Task: estimate the vdW-DF-cx result for tetragonal Sn2GeSiO8 [I-4, tetragonal] (remark: doubtful: it includes the strain energy of another functional's geometry).
Answer: formation energy from the elements -1.9 eV atom⁻¹

Q: What does PBE give for rhombohedral TiCo2Ni [R-3m, rhombohedral]?
A: The maximum site-projected spin moment is 0.940 μ_B.

Task: estimate the PBEsol result for rhombohedral InGa6N2Sb5 [R3m, rhombohedral].
Answer: DOS within ~0.4 eV of EF 0.157 states/eV per atom

Q: What does PBE give for cinnabar mercuric telluride?
A: The V/N is 33 A^3/atom.
In experiments on HgTe (F-43m), the volume is 33.70 Å³/atom (diffraction).

Task: estimate the PBE result for ZrMo3Fe3Sn6 [Cmm2] (on the lattice of ZrMo3Fe3Ge6).
Answer: magnetization M 0.5 μB per atom

Q: What does r2SCAN0 give for rhombohedral NiSnI6 [R3, rhombohedral]?
A: The theoretical energy gap is 2.2 eV.

Task: estimate the MACE-MPA-0 (machine-learned potential) result for orthorhombic FeCoNi [Imm2, orthorhombic].
Answer: formation energy from the elements 0.0 eV atom⁻¹

Q: What does LDA give for tetragonal KLaTi2O6 [P4/mmm, tetragonal] (-1% biaxial strain in the (001) plane)?
A: The a-axis length is 3.847 Å, the lattice constant c is 7.670 Å, the mass density is 5.411 g/cm^3, the avg. NN distance rNN is 2.061 Å, the shortest La nearest-neighbour distance is 2.606 Å and the d_max from La to its first coordination shell is 2.744 Å.

Task: estimate the PBEsol result for zinc-blende SiGe [F-43m, cubic].
Answer: mass density 3.933 g/cm^3, avg. NN distance rNN 2.399 Å, a-axis length 5.540 Å and average nearest-neighbor distance at the 4-coordinate Si site 2.399 Å

Task: estimate the r²SCAN result for CuZnS2 [P3m1] (+2% biaxial strain in the (0001) plane).
Answer: DOS within ~0.2 eV of EF 0.495 states/eV per atom, Fermi velocity averaged over the Fermi surface 3.759 10⁵ m/s, energy relative to the unstrained structure 6.920 meV per atom and mean in-plane stress (negative in compression) 2.953 GPa

Q: What does MACE-MPA-0 (machine-learned potential) give for trigonal NbWAl10 [P312, trigonal] (+0.75% biaxial strain in the (0001) plane)?
A: The V/N is 16 A^3/atom.

Task: estimate the PET-MAD-S 1.6 (machine-learned potential) result for InAuSb2 [P3m1].
Answer: formation energy from the elements 0.0 eV atom⁻¹